crystal  symmetry  case  experiment  method  computed min. direct gap [eV]
Ta2O5  Cmmm  started as P2/m  Ta2O5 (Amm2): band gap 4.0 eV (powder, diffuse reflectance)  r2SCAN0  5.304
CsLi2BiBr6  R-3  -0.5% (10-10) biaxial strain  -  HSE03  4.095
K2TlVSe4  I-42m  under an applied pressure of 1 GPa  -  HSE06  2.176
ScTl2InCl6  R3  -  -  PBEsol  2.661